GW (G0W0 from PBEsol) gives trigonal CaMg2Bi2 (space group P-3m1, trigonal) (under uniaxial strain of +1% in the [1-100] direction) a calculated smallest direct gap of 0.970 eV.
HSE06@PBE gives SnPbSSe (space group R3m) (remark: doubtful: the gap is so narrow that the bands may be crossed or inverted) a calculated smallest direct gap of 0.118 eV.
PBE+rVV10L predicts that wurtzite CuCl (space group P63mc, hexagonal) (+2% isotropic strain within the (0001) plane) has a calculated smallest direct gap of 0.426 eV. Experiment gives unstrained CuCl (F-43m) a band gap of 3.4 eV (direct).
r2SCAN+rVV10 predicts that a 2D sheet of Sc2Ge2Se5 (biaxial strain ε_∥ = +1%) has a calculated smallest direct gap of 0.979 eV.
DFT (PBE) gives a 2D sheet of Bi2In2Se3TeS2 a calculated smallest direct gap of 1.402 eV.
DFT (PBEsol) predicts that rhombohedral C7Si3 (space group R3m, rhombohedral) (remark: doubtful: the gap is so narrow that the bands may be crossed or inverted) has a calculated smallest direct gap of 1.931 eV.
DFT (PBE) gives cubic Al4Sb3P (space group P-43m, cubic) a calculated smallest direct gap of 0.987 eV.
DFT (PBEsol) predicts that trigonal Cs3Bi2Br9 (space group P-3m1, trigonal) (uniaxial [1-100] strain of +4.5%, laterally clamped) has a calculated smallest direct gap of 2.451 eV. In experiments on Cs3Bi2Br9 (P-3m1), the optical gap is 2.84 eV (at the exciton peak, at room temperature, by spectroscopic ellipsometry, on a single crystal).
DFT (PBE) predicts that orthorhombic ZnSnO3 (space group Pnma, orthorhombic) has a calculated smallest direct gap of 1.108 eV. When ZnSnO3 (R-3) is measured, the band gap is 3.7 eV (powder, optical absorption).
HSE06+D3(BJ) gives rhombohedral MgZnO2 (space group R-3m, rhombohedral) (under uniaxial strain of +0.5% in the [11-20] direction) a calculated smallest direct gap of 4.025 eV. Measurements on MgZnO2 (alloy, P63mc) find a band gap of 4.5 eV (film).
PBE0@PBE gives tetragonal AlPO4 (space group I-4, tetragonal) a calculated smallest direct gap of 8.334 eV.
DFT (LDA) gives tetragonal RbMg2AsSe (space group I-4m2, tetragonal) a calculated smallest direct gap of 0.690 eV.
PBE0@PBE predicts that monoclinic K2MgHfO4 (space group C2/m, monoclinic) (uniaxial [001] strain of +2%, laterally clamped) has a calculated smallest direct gap of 6.492 eV.
hybrid DFT (HSE06) gives trigonal Hf5S3Se7 (space group P3m1, trigonal) a calculated smallest direct gap of 1.951 eV.
DFT (PBE) gives Rb3TiF7 (space group P4/mbm) (-1.5% uniaxial strain along [100]) a calculated smallest direct gap of 3.102 eV.
LAK predicts that BaAl2SnO6 (space group R32) has a calculated smallest direct gap of 0.984 eV.
hybrid DFT (HSE06) predicts that trigonal GaAl2P3 (space group P3m1, trigonal) has a calculated smallest direct gap of 2.928 eV.
GLLB-SC predicts that monoclinic CdZn2O3 (space group Cm, monoclinic) (under uniaxial strain of +1.5% in the [100] direction) has a calculated smallest direct gap of 1.504 eV.
DFT (PBE) predicts that KTlBr2 (space group P-3m1) (on the lattice of KTlI2) has a calculated smallest direct gap of 3.234 eV.
r2SCAN+rVV10 gives monoclinic Cd5Hg3Te8 (space group Pm, monoclinic) a calculated smallest direct gap of 0.530 eV.
HSE06@PBE gives cubic Cs4CdPb3Br12 (space group Im-3m, cubic) (+2.4% isotropic strain within the (001) plane) a calculated smallest direct gap of 3.019 eV.
GW (G0W0 from PBE) predicts that cubic MgCl2 (space group Fm-3m, cubic) has a calculated smallest direct gap of 5.997 eV. Experimentally, MgCl2 (R-3m) has a band gap of 9.2 eV.
PBE0@PBE predicts that orthorhombic InGa4P5 (space group Imm2, orthorhombic) has a calculated smallest direct gap of 2.639 eV.
HSE06@PBE gives trigonal MgCd2Te3 (space group P3m1, trigonal) a calculated smallest direct gap of 1.809 eV.
HSE06@PBE gives SnC7 (space group P-43m) (on the lattice of GeC7) a calculated smallest direct gap of 2.310 eV.
hybrid DFT (HSE06) gives monoclinic Hf2TiS3Se3 (space group Cm, monoclinic) (+0.75% isotropic strain within the (001) plane) a calculated smallest direct gap of 1.047 eV.
HSE06@PBE predicts that orthorhombic Mg3SnO4 (space group Cmmm, orthorhombic) has a calculated smallest direct gap of 1.898 eV.
HSE06@PBE predicts that a 2D sheet of W3S5Se (+0.75% uniaxial strain along the shortest lattice vector) has a calculated smallest direct gap of 2.289 eV.
HSE06@PBE gives Mg6SnZnSe8 (space group C2/m) (-2% biaxial strain in the (001) plane) a calculated smallest direct gap of 2.143 eV.
HSE06@PBE gives rock salt TlI (ε_biax = +1% in the (001) plane, all other strains zero) a calculated smallest direct gap of 2.787 eV. Measurements on unstrained TlI (Cmcm) find a band gap of 2.87 eV (single crystal, 2 K, polarised reflectance).
DFT (PBE) predicts that rhombohedral BaTiO3 (under uniaxial strain of -1% in the [0001] direction) has a calculated smallest direct gap of 2.949 eV. Experiment gives unstrained BaTiO3 (tetragonal, P4mm) a smallest direct gap of 3.05 eV (single crystal, 298 K, from k^2 extrapolation, optical absorption edge).
PBE0 predicts that tetragonal InAl2Sb3 (space group I-4m2, tetragonal) has a calculated smallest direct gap of 2.044 eV.